Task: estimate the r2SCAN+rVV10 result for C₄H₁₆Cl₄FeN₂ (space group P2₁/c) (at 0.5 GPa).
Answer: calculated E_gap 0.94 eV

Q: What does PBE0 give for In3AlP2Sb2 (space group Amm2) (-2% uniaxial strain along [100])?
A: The calculated E_gap is 1.29 eV.

Q: What does GGA-PBEsol give for V₄Mn₃ (space group R-3m)?
A: The calculated E_gap is 0.00 eV.

Q: What does optB86b-vdW give for C₂Cl₂FNS (space group P2₁2₁2₁) (under biaxial strain of +3.6% in the (001) plane)?
A: The calculated E_gap is 3.80 eV.

Task: estimate the PBEsol+DMFT result for LuVNO (space group P4/mmm) (under biaxial strain of +1.5% in the (001) plane).
Answer: calculated E_gap 1.31 eV

Task: estimate the LDA+U result for tetragonal perovskite BaTiO₃ (remark: doubtful).
Answer: calculated E_gap 2.13 eV
Experiment gives it a band gap of 3.26 eV (tetragonal, 298 K).

Task: estimate the HSEsol result for TiRhP (space group Pnma) (at the lattice parameters of ZrRhP).
Answer: calculated E_gap 0.00 eV

Task: estimate the r²SCAN result for Ba₄NiP (space group P2/m).
Answer: calculated E_gap 0.00 eV

Task: estimate the GW (G0W0 from HSE06) result for In₂Al₃PAs₄ (space group Imm2) (+3% biaxial strain in (001), no Poisson relaxation).
Answer: calculated E_gap 1.70 eV

Task: estimate the HSE result for Mg₅Zn₃ (space group Cmmm).
Answer: calculated E_gap 0.00 eV

Q: What does SCAN give for AgAl₃ (space group Pmmn)?
A: The calculated E_gap is 0.00 eV.

Task: estimate the HSE06@PBE result for CdMgSe₂ (space group P3m1) (sheared by +3.6% between the [11-20] and [1-100] axes).
Answer: calculated E_gap 2.01 eV

Task: estimate the HSE result for Ba₄Au₂BiP (space group Pmmm) (sheared by +3.38% between the [001] and [010] axes).
Answer: calculated E_gap 0.39 eV

Q: What does HSE06+D3 give for 2H-WS₂ (space group P6₃/mmc) (sheared by +3.6% between the [1-100] and [0001] axes)?
A: The calculated E_gap is 1.67 eV.
In experiments on WS2 (layered van der Waals crystal, P63/mmc), the band gap is 1.4 eV (300 K, ionic liquid-gated ambipolar transistor transfer curves).

Task: estimate the LDA result for Ba₂ScBiO₆ (space group Fm-3m).
Answer: calculated E_gap 2.04 eV

Q: What does MGGAC give for A15 Mo₃Al (+2.25% biaxial strain in (111), no Poisson relaxation)?
A: The calculated E_gap is 0.00 eV.
As measured, unstrained Mo3Al (A15, Pm-3n) has a band gap of 0 eV (a metal, no gap).

Q: What does LDA give for Cd₅S₄Se (space group R3m) (under biaxial strain of -0.5% in the (0001) plane)?
A: The calculated E_gap is 0.42 eV.

Q: What does DD-PBE0 give for Al2SnO5 (space group Pnnm)?
A: The calculated E_gap is 5.71 eV.

Q: What does GGA-PBEsol give for CaMg₅As₄ (space group P-3m1)?
A: The calculated E_gap is 0.93 eV.

Task: estimate the GGA-PBEsol result for Mg₂Zn₃Se₂O₃ (space group P1) (at the lattice parameters of Mg₂Zn₃S₂O₃).
Answer: calculated E_gap 1.24 eV

Task: estimate the HSE03 result for P (space group P4₂/mnm).
Answer: calculated E_gap 0.00 eV
As measured, P (black phosphorus, orthorhombic, Cmce) has a band gap of 0.34 eV (direct, bulk, approximate).

Task: estimate the r2SCAN0+SOC result for KZnP (space group P-6m2) (at the lattice parameters of RbZnP).
Answer: calculated E_gap 1.99 eV

Q: What does MS0 give for Sc₂ZrPd (space group P4/mmm)?
A: The calculated E_gap is 0.00 eV.

Task: estimate the TM result for PbPo (space group Fm-3m).
Answer: calculated E_gap 0.37 eV